DFT results

[optB88-vdW] alpha-manganese(II) molybdate: calculated E_g = 1.34 eV
[DFT (PBE)] Tl2Hg3S4 in C2/c (remark: it relaxed far from the starting structure): calculated E_g = 1.69 eV [experiment: optical gap = 2.05 eV (at an unstated temperature)]
[B3LYP] chalcopyrite silver aluminium diselenide in I4̄2d, No. 122: calculated E_g = 2.49 eV [experiment: band gap = 2.55 eV (chalcopyrite)]
[PBE+D3] antifluorite dilithium sulfide in Fm3̄m, No. 225: calculated E_g = 3.34 eV
[LAK] orthorhombic cobalt gallate in Imma, No. 74, after r2SCAN+U structural relaxation: calculated E_g = 0.99 eV [experiment: CoGa2O4 (spinel, Fd-3m): optical gap = 3.55 eV (single crystal, ellipsometry)]
[r2SCAN+rVV10] rock-salt germanium(II) telluride: calculated E_g = 0.12 eV [experiment: GeTe (amorphous): optical gap = 0.7 eV (298 K, Tauc gap)]
[r2SCAN+D4] spinel ZnFe2O4 in Fd-3m: calculated E_g = 1.34 eV [experiment: optical gap = 1.9 eV (spinel, indirect)]
[r2SCAN0] trigonal CaZn₂P₂ in P3̄m1, No. 164, with r2SCAN cell and atomic positions: calculated E_g = 2.35 eV
[PBE0] SbF3 in Ama2: calculated E_g = 6.50 eV [experiment: optical gap = 4.3 eV (UV-vis-NIR absorption edge)]
[HSE06 hybrid DFT] Magnéli phase tetravanadium heptoxide: calculated E_g = 2.13 eV [experiment: band gap = 0.15 eV]
[OFR2] chalcopyrite copper gallium ditelluride in I4̄2d, No. 122: calculated E_g = 0.57 eV [experiment: band gap = 1.24 eV (chalcopyrite)]
[DFT (PBE)] orthorhombic CsGdHgSe₃ in Cmcm, No. 63: calculated E_g = 1.26 eV [experiment: band gap = 2.54 eV (orthorhombic, single crystal, (010) face)]
[QSGW with the vertex] rock-salt CsF in Fm-3m, on the r2SCAN structure: calculated E_g = 10.03 eV [experiment: band gap = 9.9 eV]
[HSE06+D3] lacunar spinel GaV₄S₈ in F4̄3m, No. 216: calculated E_g = 0.88 eV [experiment: band gap = 0.26 eV (cubic lacunar spinel, single crystal, 300 K, infrared reflectivity)]
[r2SCAN0] marcasite-type FeSe2 in Pnnm: calculated E_g = 3.00 eV [experiment: band gap = 0.9 eV]
[CAM-B3LYP] PbCu2O2 in C2/c, on the r2SCAN structure: calculated E_g = 4.49 eV [experiment: band gap = 1.7 eV (powder, optical measurement)]
[r2SCAN+D3] Cs3As in P63cm: calculated E_g = 0.40 eV
[DFT (PBEsol)] monoclinic Ba₂B₆O₉(OH)₄ in P2₁, No. 4: calculated E_g = 5.44 eV
[HSE06 hybrid DFT] wurtzite zinc monoxide in P6₃mc, No. 186: calculated E_g = 2.51 eV [experiment: band gap = 3.2 eV (300 K)]
[HISS] tetragonal thorium oxide sulfide in P4/nmm, No. 129, with r2SCAN cell and atomic positions: calculated E_g = 2.52 eV [experiment: band gap = 2.22 eV (single crystal, single-crystal optical absorption)]
[r2SCAN0] monoclinic zinc tungsten oxide in P2/c, No. 13: calculated E_g = 5.60 eV
[r2SCAN0] defect chalcopyrite HgIn₂Te₄: calculated E_g = 2.17 eV [experiment: band gap = 0.86 eV (defect chalcopyrite (uncertain), 298 K)]
[AM05] orthorhombic tritantalum pentanitride in Cmcm, No. 63: calculated E_g = 1.14 eV
[r2SCANh] Li3N in P6/mmm, on the r2SCAN structure: calculated E_g = 2.05 eV [experiment: band gap = 2.2 eV (300 K)]
[r2SCAN0] monoclinic Pb₇O₄(BO₃)Br₃ in C2/c, No. 15, with r2SCAN cell and atomic positions: calculated E_g = 3.79 eV
[DFT-LDA] β-uranic oxide (remark: it relaxed far from the starting structure): calculated E_g = 1.70 eV [experiment: band gap = 2.17 eV (experimental value quoted from Idriss)]
[B3LYP] orthorhombic Cs₂HgSn₃S₈ in P2₁2₁2₁, No. 19 (remark: it relaxed far from the starting structure): calculated E_g = 3.08 eV [experiment: band gap = 2.72 eV (orthorhombic)]
[vdW-DF-cx] sulvanite (Cu₃VS₄): calculated E_g = 1.05 eV [experiment: optical gap = 1.3 eV (at an unstated temperature, by infrared absorption)]
[r2SCAN0] rock-salt NaCl in Fm3̄m, No. 225, with r2SCAN cell and atomic positions: calculated E_g = 7.74 eV [experiment: band gap = 8.97 eV]
[r2SCANh] orthorhombic Cs₂CdGe₃S₈ in P2₁2₁2₁, No. 19, based on the r²SCAN-rVV10 crystal structure: calculated E_g = 3.36 eV [experiment: band gap = 3.38 eV (orthorhombic)]
[r2SCANh] kosmochlor (NaCrSi₂O₆): calculated E_g = 4.34 eV
[r2SCAN+D4] Cs2AgSbCl6 double perovskite in Fm-3m: calculated E_g = 1.62 eV